Mn5Ge in R32, #155
functional: optB88-vdW
remark: not the ground state; doubtful
volume per atom: 11 Å^3/atom

hexagonal trinickel nitride
functional: PBEsol
volume per atom: 10 Å^3/atom

Ir7Pt in Fmm2
functional: GFN1-xTB (tight binding)
volume per atom: 16 Å^3/atom

alpha-tungsten monocarbide
functional: HSE06
volume per atom: 10 Å^3/atom
experiment: volume 10.38 Å³/atom (diffraction)

NbMoCu3Al3 in Pmm2
functional: PBEsol
volume per atom: 14 Å^3/atom

TaTi2Se6 in C2/m, -2.4% biaxial strain in the (001) plane
functional: rVV10
volume per atom: 23 Å^3/atom

C28F14O6 in P21/c
functional: rVV10
volume per atom: 12 Å^3/atom

Sn2Sb2Te3S2 in Cm, #8
functional: r2SCAN
volume per atom: 32 Å^3/atom